| formula | symmetry | case | theory | remark | result | measured |
|---|---|---|---|---|---|---|
| AlCaSb | I4/mmm | - | DFT-LDA | - | theoretical E_gap 0.00 eV | - |
| wurtzite AlN | - | -1.5% (112̄0) biaxial strain | PBE0 | - | theoretical E_gap 6.46 eV | unstrained AlN (adamantine, P63mc): band gap = 6.2 eV (300 K) |
| Zr₂SiAsTe₂ | P4̄m2 | - | r²SCAN+D3(BJ) | - | minimum optical phonon frequency ω_min at the Γ point (imaginary modes negative) 68.05 cm^-1 | - |
| Al₅CoTaTi | P4/mmm | - | HSE06 hybrid DFT | not the ground state | DOS near E_F (about ±0.2 eV) 0.304 states/eV per atom; DOS spin polarization near E_F -21.89 %; polycrystalline shear modulus in the Voigt-Reuss-Hill approximation 87.28 GPa; VRH Young's modulus 212.5 GPa; elastic tensor component C11 198.8 GPa; elastic tensor component C12 117.2 GPa | - |
| Ga₃Ni₂Co | P4/mmm | - | r2SCAN meta-GGA | without LO-TO splitting | highest phonon wavenumber at q = 0 (without LO–TO splitting) 239 cm^-1 | - |
| AlCoPtTi | F4̄3m | - | DFT (PBEsol) | not the ground state | total magnetic moment per atom 0.41 μB/atom | - |
| Al₃Ga₃Te₂SeS₃ | P31m | - | r²SCAN+D3(BJ) | - | mass density 3.959 g/cm3; average nearest-neighbor distance 2.427 Å; lattice parameter along the a axis 6.547 Å; c-axis lattice parameter 8.142 Å; average distance from Te to its 3 nearest neighbors 2.610 Å; average distance from Se to its 3 nearest neighbors 2.426 Å | - |
| VTaGe | P6̄2m | - | PBEsol+DMFT | - | largest long-lived d-shell local moment in the paramagnetic state 0.648 μ_B; largest unscreened (instantaneous) d-shell local moment 1.952 μ_B; quasiparticle mass renormalisation 1.486 | - |
| Cu₂SiO₄ | I4̄2d | - | MACE-MPA-0 (machine-learned potential) | - | formation enthalpy -1.51 eV/atom | - |
| Sn₇Ge | I4̄2m | - | DFT (PBEsol) | - | volume per atom 25.9 Å³/atom | - |
| LiVSe3 | Cm | - | PBEsol+DMFT | - | largest long-lived d-shell local moment in the paramagnetic state 0.048 μ_B; largest unscreened (instantaneous) d-shell local moment 1.748 μ_B | - |
| SnMn₃ | Fm3̄m | - | r²SCAN+rVV10 | not the ground state | formation enthalpy 0.03 eV/atom | - |
| In₂PAs | C2/m | - | GFN1-xTB (tight binding) | - | bulk modulus B 40 GPa | - |
| Mg₂SeTe | P3m1 | - | r2SCAN meta-GGA | - | volume per atom 29.8 Å³/atom | - |
| InAg₄Y | F4̄3m | - | DFT (PBEsol) | - | minimum optical phonon frequency ω_min at the Γ point (imaginary modes negative) 32.80 cm^-1 | - |
| CaCdC4N4S4 | C2 | - | DFT (PBEsol) | doubtful | electron effective mass m* 1.70 mₑ | - |
| Fe7Co | Im-3m | - | r2SCAN meta-GGA | - | total magnetic moment per atom 2.51 μB/atom | - |
| WRuCoNi | Pmmm | +2% biaxial strain in the (001) plane | r2SCAN meta-GGA | - | volume per atom 12.7 Å³/atom | - |
| Mg₂H₂O₃ | P3̄m1 | ε_[112̄0] = -3%, uniaxial | HSE06+D3 | - | theoretical lowest direct band-gap energy E_dir 5.844 eV; strain energy 5.376 meV atom⁻¹; longitudinal stress in uniaxial tension (+) or compression (−) -6.777 GPa | - |
| ZrSnSSe₃ | P3m1 | - | SCAN | doubtful: it includes the strain energy of another functional's geometry | formation enthalpy -0.96 eV/atom | - |
| β-cristobalite SiO₂ | I4̄2d | ε_[110] = +2%, uniaxial | DFT (PBEsol) | - | strain energy 0.561 meV atom⁻¹; longitudinal stress in uniaxial tension (+) or compression (−) 0.936 GPa | - |
| CoIrW₂ | I4/mmm | - | HSE06 hybrid DFT | - | formation enthalpy 0.06 eV/atom | - |
| InSn | C2/m | - | HSE06 hybrid DFT | doubtful: differences from other cells or methods may come from unequal k-meshes, smearings or other settings | DOS near E_F (about ±0.2 eV) 0.461 states/eV per atom; mean carrier speed at the Fermi energy 12.70 10⁵ m/s | - |
| MgLi₂Cl₄ | Cmmm | - | r²SCAN+D3(BJ) | - | electron effective mass m* 0.41 mₑ | - |
| Zn₄MgS₄Se | Imm2 | - | HSE06 hybrid DFT | - | theoretical E_gap 3.16 eV | - |
| Al₃GaN₂As₂ | Cmm2 | - | MN15-L | - | DOS near E_F (about ±0.2 eV) 0.122 states/eV per atom | - |
| TaF₄ | I4/mmm | -1% (001) biaxial strain | DFT-LDA | - | theoretical E_gap 0.00 eV | - |
| AgPdHf₂ | P4/mmm | - | HSE06 hybrid DFT | - | volume per atom 19.0 Å³/atom | - |
| InCuAuZr | F4̄3m | - | PET-MAD-S 1.6 (machine-learned potential) | - | formation enthalpy -0.37 eV/atom | - |
| Y₂AgAsTe₂ | I4̄m2 | - | r2SCAN meta-GGA | - | electron effective mass m* 1.16 mₑ | - |
| Zn₂BeSe₃ | P3m1 | - | DFT (PBEsol) | without LO-TO splitting | highest phonon wavenumber at q = 0 (without LO–TO splitting) 519 cm^-1 | Zn2BeSe3 (alloy, F-43m): highest zone-centre phonon = 466 cm⁻¹ (Raman backscattering) |
| Al₂AgCuSe₄ | I4̄ | - | DD-PBE0 | - | theoretical E_gap 1.96 eV | - |